Simulation summary

Crystal, Space group, Case, Theory, Volume in LDA [Å³ per atom], Formation energy in LDA [eV per atom], measured
PbHfO3, No. 55, compare: mixture, DFT-LDA, 13.52, -2.816, volume 14.12 Å³/atom (diffraction)
ScInTe2, R-3m, compare: mixture, DFT-LDA, 27.95, -0.847, -